Within DFT (r2SCAN), WMoSn (space group I4/mmm) (at 4.5 GPa) is found to have an average volume per atom of 18.2 Å³/atom. Within SevenNet-0 (machine-learned potential), Co2Ni3Ag (space group P4/mmm) (-0.75% biaxial strain in the (001) plane) is found to have an average volume per atom of 12.1 Å³/atom. Ni3In (space group Pm-3m) (+2.4% uniaxial strain along [001]) was studied in DFT (PBEsol), where its average volume per atom equals 12.6 Å³/atom. Cd2Si2P3As (space group C2, No. 5) was studied in DFT (LDA), where its average volume per atom equals 21.2 Å³/atom. Within SCAN, RbAgS (space group P63/mmc, No. 194) is found to have an average volume per atom of 26.8 Å³/atom. Within OFR2, TiCuAl2 (space group P4mm, No. 99) is found to have an average volume per atom of 14.6 Å³/atom. Within optB86b-vdW, HgAt2 (space group P42/nmc) is found to have an average volume per atom of 43.3 Å³/atom. PdCu4In (space group Cmmm, No. 65) was studied in HSEsol, where its average volume per atom equals 13.5 Å³/atom. VN (space group P-62m, No. 189) was studied in hybrid DFT (HSE06), where its average volume per atom equals 9.0 Å³/atom. Measurements on VN (Fm-3m) find a volume of 8.79 Å³/atom (diffraction). BaPdSiGe2 (space group I4mm, No. 107) (+1% isotropic strain within the (100) plane) was studied in MS0, where its average volume per atom equals 21.0 Å³/atom. Within DFT (r2SCAN), CsLaO2 (space group R-3m, No. 166) is found to have an average volume per atom of 21.2 Å³/atom. Within r2SCAN+D3(BJ)-ATM, InGa7Se6S2 (space group P3m1) (-1% uniaxial strain along [11-20]) is found to have an average volume per atom of 24.4 Å³/atom. Within DFT (PBEsol), Nb4B2SnS (space group P-6m2) is found to have an average volume per atom of 14.9 Å³/atom. Within DFT (r2SCAN), HgZn4Se2Te3 (space group R3m, No. 160) (-2.4% strain applied along the [11-20] axis) is found to have an average volume per atom of 27.2 Å³/atom. Zr3Cu2AuAl3 (space group P-62m, No. 189) was studied in DFT (r2SCAN), where its average volume per atom equals 17.2 Å³/atom. Li2HgSiS2Se2 (space group Fmm2, No. 42) was studied in PET-MAD-S 1.6+D3(BJ) (machine-learned potential), where its average volume per atom equals 21.8 Å³/atom. Within SevenNet-0 (machine-learned potential), Sc4ZrN4 (space group I4/m, No. 87) is found to have an average volume per atom of 12.9 Å³/atom. Ga4AlN4As (space group I-4m2) was studied in hybrid DFT (HSE06), where its average volume per atom equals 13.0 Å³/atom. Ge5SSe2Te2 (space group R3m, No. 160) was studied in DFT (r2SCAN), where its average volume per atom equals 24.8 Å³/atom. Within optB88-vdW, RbAu3Si (space group R3m, No. 160) is found to have an average volume per atom of 23.8 Å³/atom. Within optB88-vdW, chalcopyrite CuGaTe2 is found to have an average volume per atom of 29.0 Å³/atom. Within DFT (r2SCAN), In4AlP4As (space group Imm2, No. 44) (+1.5% isotropic strain within the (010) plane) is found to have an average volume per atom of 25.6 Å³/atom. SrCa3Ag6Al2 (space group R3m, No. 160) was studied in N12, where its average volume per atom equals 21.9 Å³/atom. Ca2RuNiGe2 (space group P-4m2, No. 115) was studied in PET-OMat-S (machine-learned potential), where its average volume per atom equals 20.0 Å³/atom.